In experiments on unstrained GaSe (γ, R3m), the highest zone-centre phonon is 307.4 cm⁻¹ (single crystal, 298 K, A1 mode, Raman scattering). We ran rVV10 on γ-gallium(II) selenide (space group R3m) (-1% uniaxial strain along [1-100]) (remark: without LO-TO splitting) and found that its highest Γ-point phonon frequency is 288 cm^-1. When AgSnGaF6 (space group P312) is calculated with PBEsol (remark: without LO-TO splitting), the highest Γ-point phonon frequency is 489 cm^-1. When CuSiAsSe (space group R3m) (on the lattice of CuSiAsS) is calculated with PBEsol (remark: without LO-TO splitting), the highest Γ-point phonon frequency is 476 cm^-1. We ran PBEsol on Fe3Al2Si (space group P4/mmm) (remark: doubtful: it relaxed to a cell whose proportions differ from the given one's by over 8%; without LO-TO splitting) and found that its highest Γ-point phonon frequency is 379 cm^-1. We ran SevenNet-l3i5 (machine-learned potential) on In2TeSSe (space group Cc) (remark: without LO-TO splitting) and found that its highest Γ-point phonon frequency is 289 cm^-1. When Au2MgZn (space group P4/mmm) (on the lattice of Au2AgZn) is calculated with LDA (remark: doubtful: it relaxed to a cell whose proportions differ from the given one's by over 8%; without LO-TO splitting), the highest Γ-point phonon frequency is 267 cm^-1. We ran MACE-MPA-0 (machine-learned potential) on Rb2Li2PbO4 (space group C2/m) (remark: without LO-TO splitting) and found that its highest Γ-point phonon frequency is 535 cm^-1. When CaIr2C2 (space group Fddd) is calculated with PBEsol (remark: without LO-TO splitting), the highest Γ-point phonon frequency is 796 cm^-1. When CaAg2GeSi (space group I4mm) is calculated with PBEsol (remark: without LO-TO splitting), the highest Γ-point phonon frequency is 374 cm^-1. We ran PET-OMAD-S (machine-learned potential) on VPd7 (space group I4/mmm) (+2% uniaxial strain along [110]) (remark: without LO-TO splitting) and found that its highest Γ-point phonon frequency is 238 cm^-1. We ran PBEsol on Y6CoO12 (space group R-3) (remark: without LO-TO splitting) and found that its highest Γ-point phonon frequency is 596 cm^-1. When BaIn2 (space group Fd-3m) is calculated with SevenNet-0 (machine-learned potential) (remark: without LO-TO splitting), the highest Γ-point phonon frequency is 79 cm^-1. When InAl2B2N5 (space group Imm2) (-3% uniaxial strain along [001]) is calculated with HSE06 (remark: without LO-TO splitting), the highest Γ-point phonon frequency is 980 cm^-1. We ran HSE06 on Sc3PdGa5 (space group P-62m) (remark: without LO-TO splitting) and found that its highest Γ-point phonon frequency is 251 cm^-1. We ran PBEsol on Sn2TaNbO7 (space group Cm) (remark: without LO-TO splitting) and found that its highest Γ-point phonon frequency is 812 cm^-1. When Ag2Ga2SeTe3 (space group C2) is calculated with r²SCAN (remark: without LO-TO splitting), the highest Γ-point phonon frequency is 220 cm^-1. When MnNi3Ga2 (space group P-3m1) is calculated with HSE12 (remark: doubtful; without LO-TO splitting), the highest Γ-point phonon frequency is 265 cm^-1. We ran r²SCAN on MgBi4O8 (space group P-1) (-1% biaxial strain in the (001) plane) (remark: without LO-TO splitting) and found that its highest Γ-point phonon frequency is 563 cm^-1. We ran PET-OMAD-S (machine-learned potential) on W3Ti (space group Pm-3n) (remark: without LO-TO splitting) and found that its highest Γ-point phonon frequency is 298 cm^-1. We ran r²SCAN on Ti2CSi (space group P6_3/mmc) (remark: without LO-TO splitting) and found that its highest Γ-point phonon frequency is 631 cm^-1. As measured, ZrO2 (monoclinic, P21/c) has a highest zone-centre phonon of 753 cm⁻¹ (powder, Raman spectroscopy). We ran PBEsol on anatase-type zirconium oxide (space group I4_1/amd) (remark: without LO-TO splitting) and found that its highest Γ-point phonon frequency is 618 cm^-1. When chalcopyrite zinc silicon nitride (-2% biaxial strain in the (110) plane) is calculated with PBEsol (remark: without LO-TO splitting), the highest Γ-point phonon frequency is 909 cm^-1. When CrIr3 (space group Pm-3m) (+1.5% biaxial strain in the (110) plane, other dimensions held) is calculated with PBEsol (remark: without LO-TO splitting), the highest Γ-point phonon frequency is 182 cm^-1. We ran r²SCAN on BaYAgTe3 (space group Cmcm) (remark: without LO-TO splitting) and found that its highest Γ-point phonon frequency is 161 cm^-1. When ScInCO (space group R-3m) is calculated with PBEsol (remark: without LO-TO splitting), the highest Γ-point phonon frequency is 573 cm^-1. We ran r2SCAN+rVV10 on Ti2PtSSe5 (space group P3m1) (at 4 GPa) (remark: without LO-TO splitting) and found that its highest Γ-point phonon frequency is 342 cm^-1. When Hf3TiP4 (space group P3m1) is calculated with PBEsol (remark: without LO-TO splitting), the highest Γ-point phonon frequency is 404 cm^-1. We ran PBEsol on In4Al2As3Bi3 (space group P3m1) (remark: without LO-TO splitting) and found that its highest Γ-point phonon frequency is 274 cm^-1. When AlB2-type ScB2 (space group P6/mmm) is calculated with HSE06 (remark: without LO-TO splitting), the highest Γ-point phonon frequency is 826 cm^-1. When VPdNi2Ge2 (space group P4mm) (at 10 GPa) is calculated with r²SCAN (remark: without LO-TO splitting), the highest Γ-point phonon frequency is 322 cm^-1. When AcGaF6 (space group R-3m) (at 4 GPa) is calculated with PBEsol (remark: without LO-TO splitting), the highest Γ-point phonon frequency is 593 cm^-1. We ran PBEsol on PdGaO2 (space group R-3m) (remark: without LO-TO splitting) and found that its highest Γ-point phonon frequency is 708 cm^-1.